First-principles data

[HSEsol] NaLiCu₂Br₄ (space group I222) (remark: doubtful: it relaxed to a cell whose proportions differ from the given one's by over 8%): computed E_g = 3.26 eV
[rVV10] gallium monosulfide (space group R3̄m): lowest zone-center optical phonon frequency (negative if imaginary) = 71.06 cm-1, average κ_L at 300 K = 17.25 W/mK, κ_L perpendicular to c at 300 K = 24.60 W/mK, κ_L,c(300 K) = 2.568 W/mK, mean κ_lat of the monoisotopic crystal at T = 300 K = 18.08 W/mK [experiment: GaS (P63/mmc): thermal conductivity = 10 W/(m K) (single crystal, in the basal plane, 295 K, steady-state heat flow)]
[DFT-HSE06] Sr₂GeS₄ (space group P2₁/m) (remark: doubtful: it includes the strain energy of another functional's geometry): formation energy from the elements = -1.53 eV/atom
[DFT-PBEsol] ordered Ta₀.₅Nb₀.₅C (space group P6̄m2): formation energy from the elements = -0.45 eV/atom